{"formula": "Na2TeO4 (sodium tellurate)", "sg": "#60", "xc": "r²SCAN", "r2SCAN electronic dielectric constant": 2.95}
{"formula": "CdP4", "sg": "P21/c", "xc": "HSE06", "calculated min. direct gap [eV]": 1.21, "experiment": "band gap 0.91 eV"}
{"formula": "β-Ga2O3", "sg": "C2/m", "xc": "a search for surface states (r²SCAN)", "calculated extension of empty surface states into the gap from the conduction band edge [eV]": 0.05, "calculated band gap narrowing due to occupied surface states [eV]": 0.00, "calculated energy range of the band gap covered by surface states [eV]": 0.05}
{"formula": "ordered Mg0.25Cd0.5Zn0.25Se", "sg": "#82", "xc": "r²SCAN+rVV10", "formation energy [eV/atom]": -0.93}
{"formula": "Mo2Ta3", "sg": "#166", "xc": "r²SCAN", "shear modulus G [GPa]": 79, "Young's modulus (Y) [GPa]": 212}
{"formula": "AlC2Cr3 MAX phase", "xc": "PBEsol", "theoretical density [g/cm3]": 5.70, "energy relative to competing phases [meV per atom]": 80, "D(EF) [per eV per atom]": 0.78}
{"formula": "Ga4S7Sn", "sg": "#7", "xc": "HSE06", "calculated min. direct gap [eV]": 3.56, "calculated electronic band gap Eg with SOC included [eV]": 3.31, "experiment": "band gap 3.1 eV (monoclinic)"}
{"formula": "Cr3MoO28P8Zn4", "sg": "#1", "xc": "r²SCAN+U", "remark": "the magnetic order is undecided", "total magnetic moment per atom [μB per atom]": 0.18}
{"formula": "Ga4Mg4Nd3(121) surface", "sg": "#71", "xc": "RPBE", "hydrogen adsorption energy calculated with the RPBE functional [eV]": -0.42}
{"formula": "HfMoNi6", "sg": "#187", "xc": "r²SCAN", "theoretical density [g/cm3]": 10.80, "energy relative to competing phases [meV per atom]": 41, "cohesion energy [eV/atom]": 5.23, "D(EF) [per eV per atom]": 0.62}
{"formula": "ordered Sr0.75Ca0.25HfO3", "sg": "#6", "xc": "HSE06", "calculated min. direct gap [eV]": 5.91}
{"formula": "In6MoO12", "sg": "#148", "xc": "HSE06", "calculated min. direct gap [eV]": 3.82, "calculated electronic band gap Eg with SOC included [eV]": 3.74, "theoretical density [g/cm3]": 6.98}